Within DFT (r2SCAN), SrY2O4 (strontium yttrate) (Fd-3m) is found to have a Pugh's ductility index (B/G) of 2.83, a compressional wave velocity of 6.05 km s⁻¹, a transverse sound velocity of 2.96 km s⁻¹, a mean sound speed of 3.33 km s⁻¹, a Debye temperature TD of 388 K and a κph,min of 1.0 W/m·K. Measurements on SrY2O4 (Pnma) find a longitudinal speed of sound of 6.175 km/s (polycrystal, 99% dense, ultrasonic pulse-echo), a transverse speed of sound of 3.479 km/s (polycrystal, 99% dense, ultrasonic pulse-echo) and a Debye temperature of 471 K (polycrystal, 99% dense, from elastic constants, from ultrasonic speeds of sound).